PrTlMo2O8 (P4/nnc): calculated and measured properties

Lattice constant c
- calculated, GGA-PBEsol: 9.539 Å
- expt.: 9.553 Å (single crystal, X-ray diffraction)

Lattice constant a
- calculated, GGA-PBEsol: 6.223 Å
- expt.: 6.317 Å (single crystal, X-ray diffraction)